CoNi2Si6 [Immm], -2% uniaxial strain along [010]
functional: DFT-r2SCAN
volume per atom: 12.6 Å3/atom

I1 Tl1 [Fm3̄m]
functional: WC
volume per atom: 40.2 Å3/atom
expt.: I1 Tl1 (Pm-3m): volume 36.99 Å³/atom (diffraction)

Hg2 S1 Se1 [P4̄m2], uniaxial strain ε = +0.5% along [001]
functional: DFT-r2SCAN
elastic strain energy: 0.042 meV atom⁻¹
σ_uniaxial (tensile > 0): 0.107 GPa

GeSi11 [Pmm2], +3% uniaxial strain along [010]
functional: DFT-r2SCAN
mh* (harmonic average over directions): 0.202 mₑ
elastic strain energy: 9.314 meV atom⁻¹
σ_uniaxial (tensile > 0): 4.798 GPa